MnCl2·2H2O (C2/m): theory against experiment

Curie-Weiss temperature
- calculated, r2SCAN+U+rVV10: -14 K
- measured: -7.5 K (monoclinic)

Volume
- calculated, DFT (PBE): 14.21 Å³/atom
- calculated, r2SCAN+rVV10: 12.5 Å³/atom
- calculated, AM05: 13.21 Å³/atom
- calculated, r2SCAN+U+rVV10: 12.64 Å³/atom
- measured: 13.22 Å³/atom (diffraction)

Formation energy
- calculated, r2SCAN+U+rVV10: -1.289 eV/atom
- calculated, r2SCAN+rVV10: -1.287 eV/atom
- calculated, DFT (PBE): -1.048 eV/atom
- measured: -1092 kJ/mol for MnCl2(H2O)2, or -1.2575 eV/atom (formation enthalpy, monoclinic)

Density
- calculated, r2SCAN+rVV10: 2.39 g/cm³
- calculated, DFT (PBE): 2.102 g/cm³
- calculated, r2SCAN+U+rVV10: 2.36 g/cm³
- measured: 2.272 g/cm³ (pycnometry)